Calculated properties

PBE run on CaSb2Zn2 [#164], Va(Ca)^{×} center, 30-atom cell, chemical potentials of the pure elements finished: E_form = 2.76 eV
PET-OMAD-S+D3(BJ) (machine-learned potential) run on InSb3Te6 [#6], 2D form, 2 monolayers finished: energy of cleavage = 0.79 J/m^2
PBE+D3(BJ) run on AlBr3 [#12], 2D form, 2 monolayers finished: calculated band gap = 3.82 eV
PBEsol run on N2NbV (11-20) [#187], film 8.5 angstroms in thickness (remark: doubtful) finished: largest local spin magnetic moment μ_spin = 0.646 Bohr magnetons
BLYP run on O3SZn4 [#215] (remark: doubtful: the differences between the cells may be largely numerical noise or rounding) finished: Hill-averaged shear modulus GH = 33.88 GPa, Hill-averaged Young's modulus = 90.19 GPa
PBEsol run on Ag3Cd (0001) [#194], film 4.7 angstroms in thickness finished: surface energy = 0.87 J/m^2
PBEsol run on W3Mo3B2P2 [Amm2] finished: D(E) averaged from about 0.4 eV below to about 0.4 eV above EF = 0.562 states/eV per atom
PBEsol run on LaNaO2 (001) [#141], film 5.7 angstroms in thickness finished: average nearest-neighbor distance = 2.344 Å, slab thickness d between the centres of the outermost atoms = 2.913 Å, minimum nearest-neighbour distance = 2.301 Å
r2SCAN run on ordered Ta0.25Nb0.75P [#5], Va(P)^{×} center (site 3 of 3), 32-atom host supercell finished: mean outward displacement of first-shell atoms from the defect site = 0.023 Å, greatest distance moved by any host atom = 0.048 Å
SevenNet-l3i5 (machine-learned potential) run on ordered Sn0.2Si0.3Ge0.5 [#8], Ge(Si)^{×} center (site 2 of 3), 30-atom cell, chemical potentials of the pure elements finished: E_form = -0.14 eV
PET-OMAD-S (machine-learned potential) run on Bi4S8Sb2Te, 2D form finished: alloy formation energy referenced to the corresponding Bi4Sb2Te9 and Bi4Sb2S9 sheets = 29.20 meV per atom
PBEsol run on Hg (11-20) [#194], film 21.1 angstroms in thickness finished: work function φ = 4.72 eV; vs expt.: Hg (solid, R-3m): work function 4.49 eV (83 to 234 K, photoelectric threshold)
MACE-MPA-0 (machine-learned potential) run on ordered Mg0.25Zn0.75S0.5Se0.5 (11-20) [#156], film 6.0 angstroms in thickness finished: surface energy = 0.35 J/m^2
PBEsol+D3(BJ)-ATM run on delafossite CuGaO2 [#166], Va(Ga)^{×} center, 28-atom host supercell finished: M_tot per cell = 2.973 Bohr magnetons, largest local spin magnetic moment μ_spin = 0.249 Bohr magnetons
HSEsol run on SnOS [P213], (001) surface, 5.7 Å film finished: calculated smallest direct gap = 1.415 eV
r2SCAN run on N3Nb2Ta [#187], C(N) center (next to 3 Nb and 3 Ta), doped with 8.33% carbon (remark: doubtful) finished: D(E) averaged from about 0.4 eV below to about 0.4 eV above EF = 0.186 states/eV per atom
HSE06 run on O4TaY (100) [#119], film 8.0 angstroms in thickness finished: ionization potential (IP) = 7.64 eV
PBE run on SrTe2 (001) [#205], film 15.9 angstroms in thickness finished: average nearest-neighbor distance = 2.965 Å, slab thickness d between the centres of the outermost atoms = 13.70 Å, minimum nearest-neighbour distance = 2.786 Å
PBEsol run on PbSnSSe [R3m], (11-20) surface, 8.4 Å film finished: ionization potential (IP) = 4.49 eV
r2SCAN run on Al2BGa3In2P8 [#6] finished: average distance between Ga and its 4 nearest neighbours = 2.371 Å, average distance between B and its 4 nearest neighbours = 2.124 Å
PBE run on MnPV (100) [#129], film 8.7 angstroms in thickness (remark: doubtful) finished: D(E) averaged from about 0.2 eV below to about 0.2 eV above EF = 0.859 states/eV per atom, spin polarisation near the Fermi level = -3.77 %, largest local spin magnetic moment μ_spin = 2.983 Bohr magnetons
PBEsol run on Ta2NbGe4Si2 [C222], (001) surface, 20.0 Å film finished: D(E) averaged from about 0.2 eV below to about 0.2 eV above EF = 0.582 states/eV per atom
PBE run on B1 OSr (001), film 15.6 angstroms in thickness finished: average nearest-neighbor distance = 2.547 Å, slab thickness d between the centres of the outermost atoms = 12.95 Å, minimum nearest-neighbour distance = 2.508 Å
LDA run on ordered PbHf0.5Ti0.5O3 [#8], Va(O)^{×} center (next to 1 Hf), 30-atom host supercell finished: calculated maximum gap around the Fermi energy = 1.201 eV, calculated energy separation between the highest filled and lowest empty states = 0.723 eV
LDA run on hcp Rh (11-20), film 6.8 angstroms in thickness finished: calculated band gap = 0.00 eV; vs expt.: bulk Rh (Fm-3m): band gap 0 eV (a metal, no gap)
LDA run on ordered Ga0.5Al0.5As (010) [#8], film 10.1 angstroms in thickness finished: CBM depth below vacuum = 4.45 eV
PBE run on NbMoPd2Si2 [Pmn21], neutral Si-on-Nb antisite, 24-atom cell finished: mean outward displacement of first-shell atoms from the defect site = -0.012 Å, greatest distance moved by any host atom = 0.161 Å
PBE+D3(BJ) run on MoSe4Sn [#187], I(Se) center (next to 3 Mo), site fraction 1/16 finished: D(E) averaged from about 0.4 eV below to about 0.4 eV above EF = 0.377 states/eV per atom
PBE run on CoFe [#187] (remark: doubtful) finished: atomic volume = 10.2 Å³/atom; vs expt.: CoFe (Pm-3m): volume 11.66 Å³/atom (diffraction)
PBEsol run on GaInO3 [#8], Va(Ga)^{×} center (4-fold site), 30-atom host supercell finished: calculated maximum gap around the Fermi energy = 1.140 eV, calculated energy separation between the highest filled and lowest empty states = 0.021 eV; vs expt.: undoped GaInO3 (β-Ga2O3 type, C2/m): band gap 3.3 eV (approximate)
PBE run on ordered In0.5Ga0.25Al0.25As (010) [#8], film 4.2 angstroms in thickness finished: ionization potential (IP) = 5.25 eV
PBE run on Al3N2P [#156], Li(i)^{×} center, 24-atom host supercell finished: greatest distance moved by any host atom = 0.104 Å